naquite (iron monosilicide), +1% biaxial strain in the (111) plane
functional: WC
remark: doubtful: the gap is so narrow that the bands may be crossed or inverted
theoretical bandgap: 0.1 eV
experiment: unstrained FeSi (B20, P213): band gap = 0.06 eV (approximate value)

ordered CuIn₀.₅Al₀.₅O₂ (space group #164)
functional: GW (G₀W₀@PBEsol)
theoretical bandgap: 1.8 eV

TiSnO₄ (space group #30)
functional: GLLB-SC
theoretical bandgap: 5.1 eV

stishovite (silicon dioxide) (space group #136)
functional: PBEsol
theoretical bandgap: 5.0 eV
experiment: optical gap = 8.75 eV (single crystal, 290 K, optical absorption threshold)

HfWN₂ (space group #187)
functional: WC
theoretical bandgap: 0.0 eV

LaLuAl₂O₆ (space group #164)
functional: rSCAN
theoretical bandgap: 4.0 eV

lithia (Li₂O) (space group #224)
functional: WC
theoretical bandgap: 2.7 eV
experiment: Li2O (Fm-3m): band gap = 8.0 eV (single crystal)

ordered ScI₁.₅Br₁.₅ (space group #146)
functional: HSE06
theoretical bandgap: 3.2 eV